compound, symmetry, system, functional, remark, result, measured
tetragonal FePtSb2Ti2(110) surface, I-42d, 8.5-Å-thick slab, HISS, -, calculated band gap E_g 0.94 eV, -
trigonal Co7Ti5, P-3m1, -, DFT-PBEsol, -, E_f -0.35 eV per atom, -
NaSr4B3N6, Im-3m, "neutral B interstitial, 28-atom cell", r²SCAN+D3(BJ)-ATM, -, net spin magnetic moment per cell 1 μB; highest spin magnetic moment among all atomic sites 0.082 μB, -
MgHfZrAg, P4mm, -, r²SCAN+SOC, -, N(E) within ~0.2 eV of E_F 0.394 states/eV per atom; avg. Fermi velocity v_F 4.946 10⁵ m/s, -
orthorhombic Al6PtRh5, Cmmm, "neutral V_Al center (next to 6 Al, 2 Pt and 6 Rh), 36-atom simulation cell", DFT (LDA), -, N(E) within ~0.4 eV of E_F 0.286 states/eV per atom, -
orthorhombic Co3Mn2Si, Cmmm, -, DFT-HSE06, -, magnetization M 1.66 μ_B/atom, -
monoclinic BeCl3Tl(110) surface, C2/m, 6.8-Å-thick slab, vdW-DF2, doubtful: it includes the strain energy of another functional's geometry, surface energy γ 0.19 J/m², -
trigonal Bi2CaZn2(11-20) surface, P-3m1, 9.1-Å-thick slab, DFT-r2SCAN, -, surface energy γ 0.41 J/m², -
monoclinic MgRu5Y6, C2/m, "Ag_Ru center (site 3 of 3), on 1 of 10 sublattice sites", DFT-HSE06, -, N(E) within ~0.4 eV of E_F 0.419 states/eV per atom, -
monoclinic HfN5Ti3V, Cm, -, DFT-PBEsol, -, N(E) within ~0.4 eV of E_F 0.424 states/eV per atom, -
SrMgCl4, Cmmm, -, DFT-HSE06, -, calculated band gap E_g 5.75 eV, -
NbVMo3, Cmcm, "(001) surface, 8.8 Å film", r²SCAN+D3(BJ)-ATM, -, N(E) within ~0.2 eV of E_F 0.708 states/eV per atom, -
Bi2AsS, R-3m, "(11-20) surface, 6.0 Å film", DFT-HSE06, doubtful: it includes the strain energy of another functional's geometry, surface energy γ 0.47 J/m², -
CdSnSCl2, Cmcm, "sheet, 2 layers", HSE12s, -, ionization energy 6.36 eV, -
rhombohedral CrN5Ti4, R-3m, "O_N center (site 3 of 3), doped with 20% oxygen", DFT-PBEsol, -, N(E) within ~0.4 eV of E_F 0.482 states/eV per atom; spin polarisation in the vicinity of the Fermi level 9.66 %; net spin magnetic moment per cell 2.539 μB; highest spin magnetic moment among all atomic sites 2.133 μB, -
monoclinic Ba6N2P(010) surface, C2/m, 4.1-Å-thick slab, DFT-r2SCAN, -, N(E) within ~0.2 eV of E_F 0.495 states/eV per atom, -
ε-cobalt monosilicide, -, -, PET-OMat-S (machine-learned potential), -, V/N 10.9 Å3/atom, -
CsCo3O6, C2/m, "(100) surface, 9.4 Å film", DFT-r2SCAN, -, average nearest-neighbor distance 1.946 Å; film thickness measured between the outermost atomic centers 9.013 Å; smallest interatomic separation 1.769 Å, -
cotunnite-type manganous fluoride(010) surface, -, 10.5-Å-thick slab, DFT (LDA), not the ground state, highest spin magnetic moment among all atomic sites 4.461 μB, -
cubic IK2O6Y, Fm-3m, -, DFT-r2SCAN, -, calculated band gap E_g 3.08 eV, -
monoclinic BrHNa2O, P2_1/m, "neutral V_H center, relative to the pure elements, supercell of 30 atoms", DFT-r2SCAN, -, ΔE_f 2.84 eV, -
hexagonal tripotassium bismuthide, P6_3/mmc, -, PET-OMAD-S (machine-learned potential), -, V/N 44.0 Å3/atom, volume 45.17 Å³/atom (diffraction)
triclinic AgF12Nb2, P-1, -, r²SCAN+D3(BJ), -, E_f -2.91 eV per atom, -
Sn8Ge3Si5, Pm, -, HSE12s, -, N(E) within ~0.4 eV of E_F 0.056 states/eV per atom, -